DFT results

Calculations on monoclinic B₃HgLiO₆ (C2/m, no. 12) with HSE06 yield a volume of 14 Å³/atom.

Calculations on rhombohedral Ga₂O₃ (R3m, no. 160) with r²SCAN+rVV10 yield a volume of 10 Å³/atom. Measurements on Ga2O3 (C2/m) find a volume of 10.44 Å³/atom (273 K, diffraction).

Calculations on orthorhombic Ir₂Tc (Cmcm, no. 63) with r2SCAN yield a volume of 14 Å³/atom.

Calculations on cubic Be₂LiPt (F4̄3m, no. 216) with r2SCAN yield a volume of 11 Å³/atom.

Calculations on tetragonal Bi₂HgNa (P4/mmm, no. 123) with r²SCAN+rVV10 yield a volume of 28 Å³/atom.

With r2SCAN, we obtain for tetragonal Cs₃F₈Nb (I4̄2m, no. 121) a volume of 19 Å³/atom.

With r2SCAN, we obtain for rhombohedral BiSn₂Te₂ (R3̄m, no. 166) a volume of 33 Å³/atom.

Calculations on hexagonal BBeMo (P6̄m2, no. 187) with r2SCAN yield a volume of 9 Å³/atom.

With r²SCAN+rVV10, we obtain for orthorhombic AlClS (Pnma, no. 62) a volume of 24 Å³/atom.

Calculations on rock-salt SSc with r2SCAN yield a volume of 18 Å³/atom. Measurements on it find a volume of 17.23 Å³/atom (diffraction).

With r²SCAN+U, we obtain for triclinic AgBaCoF₆ (P1, no. 1) a volume of 14 Å³/atom.

With HSE06, we obtain for Sr2PbO4 (Pbam) a volume of 16 Å³/atom. When it is measured, the volume is 15.47 Å³/atom (diffraction).